Relaxed structures from a DFT study of Ca on Ba's site in BaTiO3 (P4mm)

They can include metastable forms and reference structures, such as a clean host or a free molecule. Learned potentials proposed many of the starting structures, and made any amorphous part.

A periodic cell (Ba11CaO36Ti12), relaxed in r2SCAN with forces of up to 0.23 eV/Å left:
60
Lattice="-3.972 -7.944 -4.1134 3.972 -7.944 4.1134 -7.944 3.972 4.1134" pbc="T T T"
Ti -5.926 -6.005 -2.181
O -1.977 -11.92 -2.015
O -3.964 -9.93 -1.982
O -5.951 -7.937 -1.978
O -1.979 -7.943 -1.985
O -7.945 -5.954 -2.014
O -3.964 -5.955 -1.991
O -1.977 -3.966 -2.019
Ba -3.98 -7.949 -0.016
Ba -7.945 -3.979 -0.038
Ba -3.968 -3.968 -0.024
O -1.932 -13.953 0.103
O -5.964 -9.938 0.134
O -1.988 -9.924 0.126
O -5.952 -5.962 0.115
O -1.985 -5.964 0.119
O -9.981 -5.91 0.103
O -5.955 -1.983 0.105
O -1.921 -1.923 0.098
Ti -9.981 -5.922 1.935
Ti -9.973 -2.026 1.935
Ti -5.976 -1.985 1.945
Ti -1.967 -1.967 1.927
Ti -5.964 -9.925 1.972
Ti -1.995 -9.95 1.963
Ti -5.981 -5.95 1.952
Ti -2.003 -5.97 1.957
O -1.971 -11.915 2.1
O -3.98 -9.943 2.121
O 0.016 -9.916 2.11
O -5.972 -7.957 2.129
O -1.986 -7.94 2.121
O -7.945 -5.951 2.088
O -3.968 -5.96 2.106
O 0.016 -5.971 2.112
O -5.951 -3.971 2.107
O -1.971 -3.96 2.092
O -7.938 -1.993 2.085
O -3.954 -1.975 2.08
O -5.969 0.006 2.12
O -6.013 -11.921 2.171
O -7.942 -9.988 2.159
O 2.049 -7.942 2.154
Ba -7.966 -7.945 4.08
Ba -3.976 -7.943 4.089
Ba 0.007 -7.942 4.088
Ba -7.955 -3.97 4.088
Ba -3.963 -3.964 4.053
Ba 0.003 -3.979 4.09
Ba -7.965 0.001 4.079
Ba -3.974 0.001 4.083
O -6.011 -9.98 4.219
O -5.953 -5.943 4.228
O -1.996 -5.944 4.237
O -5.947 -1.994 4.227
Ti -5.964 -5.967 6.074
Ti -1.983 -5.955 6.081
Ti -5.968 -1.979 6.074
O -3.97 -5.906 6.264
Ca -3.991 -3.982 7.809

A periodic cell (Ba11CaO36Ti12, charge +2), relaxed in r2SCAN with forces of up to 0.12 eV/Å left:
60
Lattice="-3.972 -7.944 -4.1134 3.972 -7.944 4.1134 -7.944 3.972 4.1134" pbc="T T T"
O -4.068 -6.033 -2.105
O -3.99 -9.92 -2.002
O -2.006 -7.957 -2.005
O -2.003 -3.961 -2.026
Ti -6.116 -5.908 -1.805
Ba -4.017 -7.958 0.004
Ba -0.054 -7.939 -0.026
O -2.048 -5.956 0.048
Ba -8.005 -3.938 -0.006
Ba -3.975 -3.926 -0.022
O -5.98 -9.962 0.146
O -2.011 -9.932 0.106
O -9.994 -5.926 0.114
O -5.984 -5.948 0.07
O -5.959 -1.978 0.074
O -1.93 -1.898 0.083
O -0.913 -14.194 0.782
Ti -10.02 -5.878 1.95
Ti -2.058 -5.903 1.923
Ti -9.837 -1.978 1.929
Ti -5.906 -1.972 1.914
Ti -1.966 -1.879 1.931
Ti -6.039 -9.934 1.979
Ti -2.07 -9.874 1.953
O -2.007 -11.98 2.088
O -7.962 -9.978 2.13
O -3.97 -9.944 2.109
O 0.041 -9.91 2.093
O -1.993 -7.97 2.089
O -5.977 -7.932 2.111
O -7.937 -5.951 2.083
O -3.966 -5.957 2.076
O 0.05 -5.995 2.125
Ti -6.034 -5.932 2.074
O 1.976 -4.053 2.147
O -5.983 -3.981 2.074
O -1.979 -4.007 2.066
O -7.984 -1.985 2.06
O -4.004 -2.015 2.052
O -5.97 0.002 2.09
O -6.003 -11.935 2.159
O 2.062 -7.905 2.208
O -2.098 -0.062 2.236
Ba -3.968 -3.967 4.044
Ba -7.959 -7.893 4.081
Ba -3.994 -7.929 4.063
Ba -0.01 -7.935 4.066
Ba -0.051 -3.941 4.076
O -5.981 -2.003 4.124
Ba -7.977 0.029 4.076
Ba -4.034 -0.009 4.136
O -6.017 -9.966 4.222
O -2.008 -5.951 4.207
O -5.961 -5.91 4.183
Ti -5.999 -1.983 5.916
Ti -2.069 -5.969 6.038
O 0.008 -5.964 6.14
Ti -6.02 -5.939 6.09
O -3.967 -5.929 6.226
Ca -3.896 -4.069 7.822

A periodic cell (Ba11CaO36Ti12, charge +2), relaxed in r2SCAN with forces of up to 0.25 eV/Å left:
60
Lattice="-3.972 -7.944 -4.1134 3.972 -7.944 4.1134 -7.944 3.972 4.1134" pbc="T T T"
Ti -5.944 -5.97 -2.207
O -5.899 -7.911 -2.061
O -2.01 -7.926 -2.052
O -3.954 -5.937 -2.052
O -3.927 -9.909 -2.026
O -7.944 -5.94 -1.989
Ba -3.992 -7.926 -0.048
Ba -7.888 -3.977 -0.036
Ba -3.981 -3.956 -0.027
O -2.05 -13.804 0.11
O -1.953 -9.896 0.106
O -5.944 -5.965 0.129
O -2.005 -5.955 0.084
O -9.976 -5.9 0.116
O -5.941 -1.952 0.105
O -1.909 -1.919 0.082
O -6.014 -9.926 0.192
Ti -1.871 -9.905 1.948
Ti -2.062 -5.962 1.918
Ti -9.985 -2.044 1.892
Ti -2.01 -1.982 1.914
Ti -5.983 -1.925 1.938
Ti -5.743 -9.924 2.023
Ti -9.939 -5.914 1.957
Ti -5.989 -5.912 1.959
Ti 1.788 -5.803 1.955
O -7.949 -1.986 2.046
O -1.937 -11.848 2.109
O -3.94 -9.898 2.1
O 0.072 -9.824 2.101
O -9.834 -7.942 2.099
O -1.972 -7.918 2.104
O -3.97 -5.983 2.094
O -7.938 -5.925 2.095
O -0.035 -5.928 2.093
O -5.947 -3.978 2.101
O -1.975 -3.943 2.07
O -3.932 -1.948 2.069
O -5.971 0.011 2.114
O -5.967 -11.893 2.175
O -6.061 -8.025 2.156
O 2.102 -7.822 2.206
Ba -3.944 -3.957 4.023
Ba -7.986 0.007 4.044
Ba -3.935 0.03 4.038
O -6.058 -9.989 4.15
Ba -7.942 -7.929 4.11
Ba -3.934 -7.905 4.084
Ba -0.005 -7.903 4.119
Ba -7.947 -3.937 4.057
Ba -0.031 -3.928 4.098
O -5.931 -5.927 4.239
O -1.993 -5.917 4.247
O -5.952 -1.942 4.241
Ca -7.832 3.712 4.162
Ti -5.891 -6.058 6.076
Ti -1.968 -5.886 6.08
O -5.941 -7.923 6.176
O -3.977 -5.88 6.287
O -4.598 -3.013 6.436

A periodic cell (Ba11CaO36Ti12, charge +2), relaxed in r2SCAN with forces of up to 0.10 eV/Å left:
60
Lattice="-3.972 -7.944 -4.1134 3.972 -7.944 4.1134 -7.944 3.972 4.1134" pbc="T T T"
Ti -5.983 -5.911 -2.176
O -3.959 -6.023 -2.095
O -3.932 -9.905 -2.038
O -5.931 -7.951 -2.044
O -2.009 -4.016 -2.032
Ti -2.046 -9.838 -1.922
Ba -3.951 -3.961 -0.074
O -2 -9.91 -0.001
Ba -3.994 -7.903 -0.039
Ba -7.896 -3.958 0.007
O -5.946 -1.993 0.038
O -1.953 -13.932 0.086
O -1.982 -5.967 0.098
O -5.94 -5.937 0.092
O -1.9 -1.917 0.062
O -5.971 -9.991 0.182
Ti -6.006 -5.874 1.949
Ti -2.04 -5.887 1.93
Ti -9.979 -1.96 1.894
Ti -5.979 -2.019 1.929
Ti -1.996 -1.93 1.893
Ti -1.955 -9.887 2.036
Ti -5.966 -9.727 2.021
O -9.87 -7.935 2.034
O -3.927 -1.981 2.044
O -3.997 -13.872 2.059
O -1.973 -11.946 2.057
O -4.038 -10.041 2.104
O -0.057 -9.932 2.066
O -2.022 -7.995 2.089
O 2.056 -7.975 2.141
O -5.962 -7.917 2.079
O 0.064 -5.977 2.082
O -7.901 -5.933 2.07
O -3.939 -5.946 2.092
O -9.906 -3.991 2.073
O -5.917 -3.95 2.088
O -1.948 -3.976 2.058
O -7.883 -1.988 2.069
O -5.924 -0.04 2.065
O -7.851 -10.103 2.215
O -6.241 -12.625 3.248
Ba 0.018 -7.938 4.031
Ba -7.957 -7.911 4.098
Ba -3.985 -7.936 4.059
Ca 3.697 -7.754 4.121
Ba 0.013 -3.954 4.056
Ba -7.934 -3.932 4.106
Ba -3.975 -3.936 4.066
Ba -7.955 0.005 4.08
Ba -3.957 0.012 4.063
O -5.979 2.045 4.067
O -5.949 -9.931 4.173
O -5.974 -5.934 4.187
O -1.972 -5.872 4.221
O -5.902 -1.987 4.213
Ti -1.99 -6.143 6.026
Ti -5.876 -5.918 6.039
O -3.997 -6.073 6.088
Ti -5.973 -1.953 6.062

A periodic cell (Ba25CaO78Ti26), relaxed in r2SCAN:
130
Lattice="11.9159 3.972 0 0 11.9159 -4.1134 3.972 0 12.3402" pbc="T T T"
Ti 5.942 9.929 -2.162
Ti 9.923 9.936 -2.159
Ti 1.936 9.963 -2.185
Ti 9.951 13.931 -2.184
O 1.976 7.95 -2.029
O 5.959 7.941 -2.004
O 3.968 9.933 -2.031
O 7.949 9.926 -2.008
O 11.913 9.927 -2.006
O 1.979 11.914 -1.992
O 5.963 11.915 -2.009
O 9.936 11.925 -2.03
O 7.956 13.907 -2.031
O 11.916 13.907 -1.992
Ba 3.96 3.965 -0.025
Ba 7.944 3.968 -0.026
Ba 7.946 7.939 -0.027
Ba 11.912 7.934 -0.028
Ba 3.958 7.951 -0.039
Ba 3.966 11.913 -0.04
Ba 7.948 11.922 -0.041
Ba 11.911 11.917 -0.03
O 1.922 1.924 0.097
O 5.955 1.981 0.104
O 9.99 5.892 0.099
O 1.982 5.964 0.105
O 5.948 5.958 0.108
O 1.98 9.932 0.118
O 5.957 9.927 0.108
O 9.927 9.936 0.107
O 9.93 13.903 0.122
Ti 1.942 1.946 1.928
Ti 5.947 1.982 1.945
Ti 1.98 5.945 1.946
Ti 9.957 5.915 1.931
Ti 5.957 5.955 1.949
Ti 5.952 9.926 1.948
Ti 9.926 9.918 1.949
Ti 1.98 9.926 1.952
Ti 9.924 13.897 1.957
O 3.967 1.976 2.083
O 1.979 3.965 2.084
O 5.952 3.97 2.104
O 9.934 3.973 2.123
O 3.97 5.957 2.105
O 7.95 5.952 2.083
O 11.916 5.952 2.122
O 1.985 7.944 2.11
O 5.958 7.943 2.107
O 9.933 7.938 2.085
O 3.974 9.93 2.103
O 7.943 9.927 2.107
O 11.915 9.931 2.105
O 5.958 11.914 2.101
O 9.926 11.915 2.112
O 11.916 13.903 2.116
Ba 3.963 3.961 4.069
Ba 7.939 3.969 4.078
Ba 11.91 3.969 4.086
Ba 3.967 7.939 4.08
Ba 7.947 7.935 4.077
Ba 11.91 7.938 4.078
Ba 3.969 11.913 4.072
Ba 7.939 11.911 4.083
Ba 11.917 11.913 4.083
O 1.98 1.983 4.232
O 5.956 1.983 4.22
O 5.957 5.959 4.229
O 9.928 5.954 4.238
O 5.947 9.936 4.24
O 9.926 9.925 4.232
O 13.901 9.924 4.228
O 9.927 13.898 4.238
O 13.91 13.91 4.243
Ti 5.951 1.98 6.061
Ti 5.95 5.952 6.07
Ti 9.922 5.954 6.074
Ti 13.895 5.951 6.066
Ti 5.949 9.93 6.083
Ti 9.929 9.926 6.073
Ti 13.898 9.917 6.068
Ti 9.922 13.897 6.076
Ti 13.9 13.902 6.085
O 3.973 1.985 6.216
O 7.94 1.986 6.224
O 5.955 3.97 6.221
O 9.927 3.972 6.231
O 13.9 3.972 6.224
O 3.971 5.953 6.222
O 7.939 5.961 6.226
O 11.916 5.959 6.23
O 9.926 7.948 6.228
O 13.901 7.943 6.225
O 5.943 7.951 6.231
O 7.935 9.941 6.23
O 11.919 9.931 6.221
O 9.935 11.916 6.224
O 13.912 11.923 6.23
O 11.925 13.912 6.23
O 3.97 9.982 6.268
O 5.901 11.912 6.271
Ca 3.963 11.909 7.853
Ba 3.969 3.966 8.2
Ba 7.936 3.966 8.203
Ba 11.911 3.971 8.201
Ba 3.965 7.95 8.198
Ba 7.935 7.948 8.202
Ba 11.912 7.937 8.204
Ba 7.928 11.911 8.198
Ba 11.92 11.918 8.203
O 5.952 5.95 8.341
O 9.925 5.957 8.35
O 9.936 9.931 8.337
O 13.9 9.919 8.339
O 5.891 9.987 8.324
O 13.963 13.965 8.325
O 5.944 1.973 8.354
O 13.911 5.946 8.358
Ti 5.945 1.981 10.197
Ti 5.943 5.97 10.182
Ti 9.915 5.955 10.189
Ti 13.898 5.954 10.202
O 7.934 1.97 10.343
O 5.943 3.96 10.343
O 9.921 3.969 10.339
O 11.924 5.942 10.346
O 7.938 5.955 10.334
O 13.912 7.933 10.345
O 3.971 1.929 10.385
O 13.955 3.971 10.386

A periodic cell (Ba25CaO78Ti26, charge +2), relaxed in r2SCAN with forces of up to 0.11 eV/Å left:
130
Lattice="11.9159 3.972 0 0 11.9159 -4.1134 3.972 0 12.3402" pbc="T T T"
Ti 5.932 9.943 -2.163
Ti 1.937 9.992 -2.174
Ti 9.909 9.988 -2.142
Ti 9.97 13.997 -2.148
O 5.96 7.935 -2.011
O 1.966 7.955 -2.022
O 3.962 9.934 -2.025
O 7.939 9.921 -1.995
O 11.916 9.925 -2.002
O 1.976 11.92 -1.99
O 5.945 11.921 -2.007
O 9.926 11.888 -2.005
O 7.923 13.879 -2.014
O 11.905 13.924 -1.977
Ba 3.958 3.982 -0.045
Ba 7.941 3.972 -0.016
Ba 3.934 7.963 -0.042
Ba 7.909 7.977 -0.022
Ba 11.931 7.989 -0.029
Ba 3.971 11.905 -0.03
Ba 7.934 11.922 -0.021
Ba 11.899 11.925 -0.021
O 1.943 1.933 0.104
O 5.966 2.006 0.112
O 1.982 5.974 0.129
O 5.933 5.966 0.107
O 1.968 9.934 0.125
O 5.953 9.92 0.122
O 9.913 9.926 0.141
O 9.915 13.876 0.159
O 10.986 5.667 0.785
Ti 2.104 1.971 1.926
Ti 6.032 1.988 1.951
O 7.955 5.949 2.036
O 11.814 5.886 2.003
Ti 1.931 5.971 1.965
Ti 5.859 5.96 1.951
Ti 1.968 9.935 1.956
Ti 5.931 9.926 1.964
Ti 9.89 9.969 1.977
Ti 9.908 13.909 1.983
O 3.954 1.983 2.08
O 1.959 3.951 2.1
O 5.95 3.98 2.115
O 3.965 5.955 2.115
O 1.969 7.944 2.128
O 5.948 7.934 2.12
O 9.892 7.886 2.119
O 3.96 9.927 2.109
O 7.93 9.922 2.128
O 11.902 9.921 2.124
O 5.945 11.914 2.112
O 9.914 11.898 2.14
O 11.907 13.902 2.126
O 9.817 3.921 2.274
Ti 9.766 5.986 2.336
Ba 11.898 3.945 4.124
Ba 3.959 3.97 4.088
Ba 3.941 7.96 4.102
Ba 11.904 7.981 4.119
Ba 3.972 11.905 4.063
Ba 7.921 11.93 4.106
Ba 11.909 11.937 4.109
O 1.908 1.986 4.169
O 5.939 1.981 4.233
Ba 7.877 3.935 4.167
O 5.957 5.967 4.241
O 9.903 5.971 4.212
Ba 7.878 7.991 4.156
O 5.934 9.941 4.245
O 9.916 9.923 4.245
O 13.895 9.938 4.235
O 9.924 13.912 4.242
O 13.905 13.953 4.276
Ti 13.879 5.954 6.028
Ti 5.93 1.974 6.076
Ti 5.919 5.962 6.085
Ti 5.931 9.936 6.09
Ti 13.883 9.927 6.075
Ti 9.914 9.953 6.086
Ti 9.897 13.914 6.083
Ti 13.884 13.915 6.114
O 3.942 1.985 6.186
O 7.927 1.987 6.24
O 5.936 3.975 6.234
O 9.917 3.987 6.236
O 13.885 3.979 6.203
O 3.964 5.967 6.226
O 7.948 5.966 6.242
Ti 9.905 5.973 6.221
O 11.893 5.965 6.212
O 9.919 7.939 6.237
O 13.89 7.948 6.2
O 5.939 7.959 6.243
O 7.937 9.945 6.237
O 11.916 9.936 6.222
O 9.941 11.926 6.231
O 13.904 11.945 6.246
O 11.933 13.941 6.248
O 3.975 9.984 6.273
O 5.915 11.92 6.263
Ca 4.084 11.829 7.848
Ba 3.967 3.993 8.191
Ba 7.907 3.969 8.225
Ba 11.901 3.957 8.208
Ba 3.949 7.964 8.215
Ba 7.907 7.97 8.225
Ba 11.906 7.976 8.212
Ba 7.95 11.914 8.187
Ba 11.928 11.926 8.207
O 5.944 5.963 8.342
O 9.94 5.967 8.312
O 13.89 5.951 8.266
O 9.933 9.934 8.34
O 5.877 10.013 8.331
O 5.926 1.983 8.353
O 13.895 9.909 8.357
O 13.953 13.99 8.362
Ti 13.907 5.969 10.058
Ti 5.915 2 10.198
Ti 5.918 5.994 10.179
Ti 9.898 5.967 10.207
O 7.945 1.986 10.344
O 5.949 3.971 10.344
O 9.932 3.991 10.335
O 7.962 5.967 10.323
O 3.959 1.954 10.356
O 11.964 5.944 10.39
O 13.91 7.871 10.403
O 13.976 4.039 10.476

A periodic cell (Ba11CaO36Ti12, charge +2), relaxed in HSE06 with forces of up to 0.14 eV/Å left:
60
Lattice="-3.972 -7.944 -4.1134 3.972 -7.944 4.1134 -7.944 3.972 4.1134" pbc="T T T"
O -4.07 -6.038 -2.089
O -3.984 -9.934 -1.978
O -1.99 -7.967 -1.997
O -1.993 -3.964 -2.023
Ti -6.115 -5.882 -1.797
Ba -4.024 -7.955 0.001
Ba -0.061 -7.939 -0.043
Ba -8.015 -3.923 -0.016
Ba -3.967 -3.911 -0.024
O -2.007 -9.939 0.133
O -2.045 -5.959 0.077
O -9.987 -5.927 0.142
O -5.985 -5.947 0.071
O -5.957 -1.984 0.105
O -1.931 -1.894 0.115
O -5.983 -9.972 0.169
O -0.892 -14.185 0.832
Ti -2.09 -9.861 1.938
Ti -10.047 -5.862 1.932
Ti -2.074 -5.886 1.902
Ti -9.81 -1.963 1.918
Ti -5.892 -1.964 1.907
Ti -1.967 -1.857 1.917
Ti -6.055 -9.935 1.958
Ti -6.063 -5.927 2.026
O -2.005 -11.99 2.111
O -7.947 -9.973 2.124
O -3.956 -9.94 2.11
O 0.061 -9.91 2.101
O -1.987 -7.987 2.09
O -5.975 -7.929 2.108
O -7.915 -5.957 2.085
O -3.949 -5.961 2.077
O 0.065 -6.004 2.129
O 1.987 -4.063 2.148
O -5.979 -3.998 2.077
O -1.979 -4.021 2.07
O -7.991 -1.991 2.062
O -4.016 -2.023 2.057
O -5.971 -0.002 2.094
O -5.999 -11.935 2.164
O 2.06 -7.91 2.189
O -2.098 -0.084 2.258
Ba -3.995 -7.925 4.037
Ba -0.024 -7.943 4.043
Ba -3.98 -3.971 4.021
Ba -7.961 -7.901 4.075
Ba -0.065 -3.943 4.063
O -5.99 -2.002 4.143
Ba -7.988 0.039 4.061
Ba -4.043 -0.014 4.126
O -2.012 -5.954 4.232
O -5.961 -5.915 4.199
O -5.996 -9.954 4.251
Ti -6.015 -1.975 5.911
Ti -2.082 -5.97 6.018
Ti -6.035 -5.937 6.042
O 0.034 -5.974 6.142
O -3.95 -5.93 6.227
Ca -3.926 -4.042 7.767

A periodic cell (Ba11CaO36Ti12), relaxed in HSE06 with forces of up to 0.12 eV/Å left:
60
Lattice="-3.972 -7.944 -4.1134 3.972 -7.944 4.1134 -7.944 3.972 4.1134" pbc="T T T"
Ti -5.928 -6.006 -2.194
O -1.978 -11.921 -2.008
O -3.96 -9.931 -1.975
O -5.951 -7.933 -1.972
O -1.979 -7.944 -1.977
O -7.942 -5.955 -2.013
O -3.963 -5.954 -1.978
O -1.976 -3.965 -2.011
Ba -7.954 -3.982 -0.054
Ba -3.979 -7.949 -0.033
Ba -3.97 -3.969 -0.039
O -1.934 -13.952 0.135
O -5.952 -5.961 0.148
O -1.983 -5.964 0.145
O -9.981 -5.913 0.129
O -5.957 -1.984 0.134
O -1.922 -1.927 0.126
O -5.965 -9.936 0.164
O -1.987 -9.925 0.154
Ti -1.997 -9.95 1.945
Ti -2.008 -5.969 1.936
Ti -9.987 -5.921 1.914
Ti -5.987 -5.949 1.938
Ti -9.981 -2.031 1.915
Ti -5.982 -1.987 1.928
Ti -1.972 -1.965 1.911
Ti -5.971 -9.926 1.956
O -1.97 -11.911 2.104
O -3.975 -9.942 2.126
O 0.019 -9.917 2.121
O -5.965 -7.955 2.131
O -1.985 -7.936 2.124
O -7.936 -5.951 2.094
O -3.961 -5.959 2.113
O 0.021 -5.97 2.12
O -5.948 -3.97 2.109
O -1.967 -3.956 2.093
O -7.933 -1.996 2.09
O -3.95 -1.972 2.085
O -5.966 0.006 2.12
O -6.003 -11.921 2.165
O -7.939 -9.979 2.159
O 2.041 -7.941 2.157
Ba -3.969 -3.961 4.04
Ba -7.958 -7.944 4.06
Ba -3.981 -7.945 4.074
Ba 0.002 -7.943 4.068
Ba -7.95 -3.973 4.069
Ba 0.001 -3.976 4.069
Ba -7.957 -0.003 4.057
Ba -3.983 0.003 4.068
O -6.008 -9.979 4.246
O -5.95 -5.943 4.258
O -1.995 -5.942 4.261
O -5.946 -1.996 4.257
Ti -5.968 -5.969 6.056
Ti -1.987 -5.957 6.058
Ti -5.974 -1.98 6.057
O -3.966 -5.915 6.264
Ca -3.991 -3.981 7.771

A periodic cell (Ba11CaO36Ti12, charge +1, net moment 1 μB), relaxed in HSE06 with forces of up to 0.18 eV/Å left:
60
Lattice="-3.972 -7.944 -4.1134 3.972 -7.944 4.1134 -7.944 3.972 4.1134" pbc="T T T"
Ti -5.986 -5.835 -2.209
O -1.982 -11.884 -2.018
O -3.964 -9.876 -1.984
O -5.931 -7.95 -2.002
O -1.962 -7.936 -1.967
O -7.864 -6.009 -2.002
O -3.98 -6.017 -1.985
O -1.991 -3.985 -2.017
Ba -4.006 -7.949 0.004
Ba -7.977 -3.975 -0.042
Ba -3.995 -3.98 -0.038
O -1.946 -13.895 0.112
O -5.943 -5.957 0.149
O -9.98 -5.899 0.13
O -5.938 -1.979 0.133
O -1.923 -1.983 0.094
O -5.953 -9.94 0.163
O -1.992 -9.913 0.166
O -1.988 -5.977 0.153
Ti -2.05 -6 1.943
Ti -10.035 -5.916 1.913
Ti -6.028 -5.948 1.938
Ti -10.053 -2.053 1.914
Ti -1.998 -2.101 1.89
Ti -6.044 -1.99 1.928
Ti -6.01 -9.934 1.954
Ti -2.043 -9.878 1.953
O -1.958 -11.932 2.105
O -3.933 -9.936 2.137
O 0.035 -9.916 2.121
O -5.95 -7.946 2.127
O -1.97 -7.948 2.124
O -3.91 -5.964 2.122
O 0.048 -5.971 2.119
O -7.898 -5.937 2.095
O -5.901 -3.952 2.112
O -1.948 -3.961 2.095
O -7.891 -1.995 2.082
O -3.851 -1.911 2.091
O -5.947 0.01 2.131
O -5.967 -11.928 2.157
O -7.9 -9.977 2.16
O 2.067 -7.938 2.182
Ba -7.964 -7.925 4.044
Ba -7.966 -0.025 4.043
Ba -4.024 -7.946 4.09
Ba 0.006 -7.941 4.072
Ba -7.947 -3.97 4.067
Ba -3.998 -3.968 4.063
Ba -0.022 -3.962 4.075
Ba -4.02 -0.003 4.125
O -6.019 -9.995 4.248
O -1.979 -5.956 4.258
O -5.951 -5.94 4.27
O -5.939 -1.995 4.268
Ti -6.029 -5.991 6.076
Ti -2.048 -5.981 6.054
Ti -6.023 -1.99 6.078
O -3.924 -5.92 6.255
Ca -3.961 -3.984 7.743

A periodic cell (Ba11CaO36Ti12, charge +2), relaxed in DD-RSH-CAM with forces of up to 0.13 eV/Å left:
60
Lattice="-3.972 -7.944 -4.1134 3.972 -7.944 4.1134 -7.944 3.972 4.1134" pbc="T T T"
O -4.073 -6.029 -2.069
O -3.982 -9.933 -1.977
O -1.989 -7.967 -1.994
O -1.99 -3.964 -2.026
O -6.067 -8.031 -1.85
Ti -6.116 -5.884 -1.786
Ba -4.017 -7.959 0.006
Ba -0.061 -7.944 -0.042
Ba -8.023 -3.922 -0.014
Ba -3.966 -3.91 -0.026
O -2.009 -9.945 0.146
O -5.988 -5.951 0.08
O -2.038 -5.957 0.078
O -5.956 -1.981 0.112
O -1.932 -1.888 0.131
O -5.982 -9.975 0.182
O -9.992 -5.926 0.154
O -0.891 -14.177 0.862
Ti -2.091 -9.863 1.94
Ti -10.049 -5.855 1.931
Ti -2.076 -5.891 1.892
Ti -9.81 -1.962 1.915
Ti -5.895 -1.964 1.907
Ti -1.967 -1.854 1.921
O -3.935 -13.916 2.038
Ti -6.056 -9.933 1.958
Ti -6.064 -5.927 2.02
O -2.012 -11.994 2.125
O -7.952 -9.981 2.121
O -3.956 -9.941 2.111
O 0.068 -9.915 2.098
O -1.988 -7.992 2.091
O -5.978 -7.931 2.106
O -7.909 -5.954 2.085
O -3.942 -5.963 2.074
O 0.069 -6.003 2.116
O 1.985 -4.075 2.133
O -5.976 -4.002 2.073
O -1.979 -4.029 2.065
O -7.995 -1.991 2.06
O -4.017 -2.019 2.051
O -5.97 0 2.089
O -6.004 -11.932 2.162
O 2.061 -7.909 2.175
Ba -3.996 -7.924 4.032
Ba -0.026 -7.941 4.032
Ba -3.977 -3.976 4.011
Ba -7.966 -7.906 4.067
Ba -0.063 -3.942 4.056
O -5.985 -2.001 4.128
Ba -7.986 0.045 4.058
Ba -4.041 -0.013 4.126
O -2.007 -5.952 4.246
O -5.963 -5.92 4.207
O -5.997 -9.953 4.256
Ti -6.02 -1.977 5.889
Ti -2.083 -5.968 6.024
Ti -6.031 -5.937 6.037
O -3.949 -5.926 6.226
Ca -3.936 -4.027 7.747

A periodic cell (Ba11CaO36Ti12), relaxed in DD-RSH-CAM with forces of up to 0.16 eV/Å left:
60
Lattice="-3.972 -7.944 -4.1134 3.972 -7.944 4.1134 -7.944 3.972 4.1134" pbc="T T T"
Ti -5.925 -6.011 -2.198
O -1.976 -11.921 -2.005
O -3.957 -9.93 -1.974
O -5.954 -7.934 -1.973
O -1.977 -7.943 -1.977
O -7.94 -5.957 -2.015
O -3.961 -5.955 -1.979
O -1.976 -3.964 -2.01
Ba -7.953 -3.983 -0.057
Ba -3.983 -7.949 -0.033
Ba -3.973 -3.97 -0.047
O -1.934 -13.95 0.14
O -9.977 -5.913 0.135
O -5.957 -1.984 0.141
O -1.923 -1.93 0.129
O -5.965 -9.935 0.176
O -1.987 -9.924 0.165
O -5.952 -5.963 0.157
O -1.983 -5.966 0.155
Ti -1.998 -9.953 1.946
Ti -2.01 -5.971 1.936
Ti -9.994 -5.919 1.91
Ti -5.993 -5.949 1.936
Ti -9.986 -2.034 1.911
Ti -5.985 -1.988 1.924
Ti -1.971 -1.964 1.905
Ti -5.973 -9.924 1.957
O -1.971 -11.91 2.1
O -3.972 -9.942 2.126
O 0.022 -9.916 2.119
O -5.965 -7.955 2.13
O -1.987 -7.935 2.124
O -3.956 -5.957 2.11
O 0.025 -5.969 2.12
O -7.932 -5.948 2.095
O -5.945 -3.969 2.106
O -1.97 -3.956 2.09
O -7.929 -1.997 2.09
O -3.945 -1.973 2.081
O -5.966 0.006 2.116
O -6.007 -11.921 2.167
O -7.936 -9.983 2.163
O 2.048 -7.941 2.16
Ba -3.971 -3.96 4.033
Ba -7.955 -7.942 4.062
Ba -3.987 -7.942 4.074
Ba 0.003 -7.943 4.061
Ba -7.945 -3.972 4.072
Ba -0.004 -3.977 4.065
Ba -7.954 -0.004 4.057
Ba -3.988 0.001 4.067
O -6.007 -9.98 4.251
O -5.95 -5.942 4.264
O -1.996 -5.942 4.272
O -5.944 -1.996 4.265
Ti -5.972 -5.97 6.051
Ti -1.988 -5.958 6.058
Ti -5.978 -1.978 6.052
O -3.964 -5.91 6.266
Ca -3.993 -3.983 7.746

A periodic cell (Ba11CaO36Ti12, charge +1, net moment 1 μB), relaxed in DD-RSH-CAM with forces of up to 0.19 eV/Å left:
60
Lattice="-3.972 -7.944 -4.1134 3.972 -7.944 4.1134 -7.944 3.972 4.1134" pbc="T T T"
Ti -5.992 -5.82 -2.209
O -1.981 -11.885 -2.021
O -3.964 -9.885 -1.99
O -5.924 -7.948 -2.003
O -1.971 -7.937 -1.976
O -7.857 -6.001 -2.004
O -3.979 -6.002 -1.991
O -1.992 -3.984 -2.019
Ba -4.001 -7.946 0.005
Ba -7.989 -3.974 -0.04
Ba -4.001 -3.98 -0.039
O -1.951 -13.881 0.123
O -9.979 -5.902 0.133
O -5.94 -1.982 0.137
O -1.924 -1.999 0.1
O -5.95 -9.938 0.174
O -1.995 -9.912 0.178
O -5.943 -5.957 0.154
O -1.987 -5.977 0.16
Ti -2.049 -6.004 1.941
Ti -10.049 -5.915 1.906
Ti -6.033 -5.947 1.934
Ti -10.067 -2.055 1.91
Ti -2.003 -2.116 1.884
Ti -6.043 -1.989 1.923
Ti -6.008 -9.93 1.955
Ti -2.041 -9.873 1.955
O -1.964 -11.925 2.102
O -3.934 -9.934 2.137
O 0.038 -9.919 2.122
O -5.948 -7.948 2.125
O -1.97 -7.948 2.128
O -3.908 -5.963 2.121
O 0.049 -5.976 2.12
O -7.891 -5.933 2.092
O -5.905 -3.953 2.107
O -1.95 -3.968 2.09
O -7.877 -1.997 2.08
O -3.84 -1.923 2.092
O -5.941 0.009 2.128
O -5.971 -11.928 2.157
O -7.898 -9.977 2.162
O 2.067 -7.936 2.187
Ba -7.967 -7.915 4.029
Ba -7.955 -0.032 4.037
Ba -4.02 -7.942 4.093
Ba 0.01 -7.946 4.076
Ba -7.953 -3.972 4.064
Ba -4 -3.968 4.065
Ba -0.027 -3.958 4.065
Ba -4.025 -0.005 4.128
O -6.021 -9.991 4.253
O -1.976 -5.957 4.267
O -5.951 -5.94 4.285
O -5.939 -2 4.282
Ti -6.029 -5.989 6.082
Ti -2.045 -5.984 6.054
Ti -6.022 -1.988 6.081
O -3.917 -5.922 6.256
Ca -3.952 -3.986 7.715
